Simulation summary

Fe1 Ti1 (Pm-3m) by vdW-DF2 => orientation-averaged shear modulus G 87.7 GPa, polycrystalline elastic modulus E 225 GPa, ν_iso 0.284, C11 344 GPa, C12 89.5 GPa, C13 89.5 GPa [experiment: C11 = 310 GPa (B2 (CsCl type), ultrasonic resonance and velocity), C12 = 86 GPa (B2 (CsCl type), ultrasonic resonance and velocity)]
Co2 Fe1 Si1 (Fm-3m) by rVV10 => volume per atom 11 Å³/atom
RhPb (P6/mmm) by vdW-DF2 => formation energy 0.0 eV per atom [experiment: formation enthalpy = -33 kJ/mol (high-temperature direct synthesis calorimetry)]
As1 Gd1 (Fm-3m) by GGA-PBE => cell parameter a 5.899 Å [experiment: a = 5.864 Å]
Eu1 Ge1 K1 S4 (P21) by B3LYP => calculated smallest valence-to-conduction band separation at the same k-point 1.19 eV [experiment: band gap = 1.71 eV]
wolframite-type FeWO4 by r²SCAN+D3 (remark: D3 may have made this false) => cell parameter a 4.684 Å, b-axis lattice constant 5.695 Å, unit cell dimension c 4.943 Å, β 89.45 ° [experiment: a = 4.725, b = 5.696, c = 4.95 Å (neutron powder diffraction, on the paper's own axes)]
Fe1 Pb4 S14 Sb6 (P21/c) by HSEsol (remark: in its own antiferromagnetic order) => net spin moment 0.0 μ_B/atom
layered LiCoO2 by MS2 => volume per atom 8 Å³/atom [experiment: volume = 8.06 Å³/atom (diffraction)]
hexagonal NbB2 by HSEsol => volume per atom 9 Å³/atom
stephanite (Ag5SbS4) by HSE06 hybrid DFT => cell parameter a 7.709 Å, b-axis lattice constant 12.659 Å, unit cell dimension c 9.178 Å [experiment: a = 7.833, b = 12.458, c = 8.527 Å (single crystal, 293 K, single-crystal X-ray diffraction, on the paper's own axes)]
Ag1 Cs2 F4 (Cmce) by r2SCAN meta-GGA => cell parameter a 14.309 Å, b-axis lattice constant 6.450 Å, unit cell dimension c 6.450 Å
rock-salt YS (Fm-3m) by B3LYP => cell parameter a 5.577 Å [experiment: a = 5.496 Å (cubic)]